First-principles data

Within MEAM (force field), 6H-SiC (P63mc) is found to have an atomic volume of 10.4 Å^3/atom. In the lab, it shows a volume of 10.36 Å³/atom (6-layer polytype, diffraction).
Ir3Te5Se (Cm) was studied in PET-MAD-S 1.6 (machine-learned potential), where its atomic volume equals 23.6 Å^3/atom.
GeSSe (Imma) was studied in PET-OMat-S (machine-learned potential), where its atomic volume equals 21.8 Å^3/atom.
wurtzite GaP (P63mc) (+2.4% uniaxial strain along [11-20]) was studied in PET-OMAD-S (machine-learned potential), where its atomic volume equals 20.3 Å^3/atom. In the lab, unstrained GaP (F-43m) shows a volume of 20.24 Å³/atom (diffraction).
Within DFT (r2SCAN), TiTaVSi6 (P2) is found to have an atomic volume of 13.7 Å^3/atom.
Ga6AlSb7 (R3) was studied in DFT-PBE, where its atomic volume equals 30.0 Å^3/atom.
Ta5Ge3 (I4/mcm) (+0.75% biaxial strain in the (001) plane) was studied in PET-OMat-S (machine-learned potential), where its atomic volume equals 17.0 Å^3/atom.
Within RPBE, CsCl-type CaTl is found to have an atomic volume of 31.1 Å^3/atom. Experimentally, CaTl (Pm-3m) has a volume of 28.47 Å³/atom (diffraction).